{"formula": "Mg-Y-Tl compound MgYTl", "sg": "P-62m, no. 189", "case": "(10-10) slab, 13.1 Å film", "xc": "PBE", "calculated band gap [eV]": 0.0}
{"formula": "SiGe", "sg": "Cm", "case": "Ga substituting for Si (site 4 of 5), 1 in 15", "xc": "rSCAN", "remark": "doubtful: it includes the strain energy of another functional's geometry", "substitution energy [eV]": 0.3}
{"formula": "zirconium molybdenum nitride ZrMoN2", "sg": "P-6m2, no. 187", "case": "(11-20) slab, 4.4 Å film", "xc": "PBE", "remark": "doubtful: it includes the strain energy of another functional's geometry", "specific surface energy [J/m^2]": 2.2}
{"formula": "Au", "sg": "Fm-3m, no. 225", "case": "(001) slab, 14.6 Å film", "xc": "revPBE", "N(E) within ~0.2 eV of E_F [states/eV per atom]": 0.241}
{"formula": "Mn-Co compound MnCo3", "sg": "P4/mmm, no. 123", "xc": "PBEsol", "total magnetic moment per atom [μ_B/atom]": 2.0, "experiment": "Co0.75Mn0.25 (alloy, Fm-3m): saturation moment per atom 0.5 μB (magnetisation)"}
{"formula": "Ni-Al compound Ni2Al5", "sg": "R-3m, no. 166", "case": "(11-20) slab, 7.0 Å film", "xc": "LDA", "remark": "doubtful", "N(E) within ~0.2 eV of E_F [states/eV per atom]": 0.499}
{"formula": "nickel silicide NiSi", "case": "slab cut parallel to the (001) plane, about 8 Å thick, with Ge for the outermost Si", "xc": "revPBE", "remark": "doubtful", "N(E) within ~0.2 eV of E_F [states/eV per atom]": 0.396}
{"formula": "ordered W0.5Mo0.5Si2", "sg": "C2/m, no. 12", "xc": "MACE-MPA-0 (machine-learned potential)", "remark": "without LO-TO splitting", "ω_max(Γ) [cm⁻¹]": 400}
{"formula": "molybdomenite (PbSeO3)", "case": "two-dimensional structure, 1 layer", "xc": "rVV10", "ionization energy [eV]": 6.1}
{"formula": "In", "sg": "I4/mmm", "xc": "PBE", "N(E) within ~0.2 eV of E_F [states/eV per atom]": 0.464, "mean magnitude of the group velocity on the Fermi surface [10⁵ m/s]": 14.34}
{"formula": "NbW2S6", "sg": "Cm", "case": "sheet, 1 layer", "xc": "PBE+D3(BJ)", "formation energy per atom [eV/atom]": -0.9}
{"formula": "CrF3", "sg": "R-3c", "xc": "PBEsol", "volume [A^3/atom]": 12}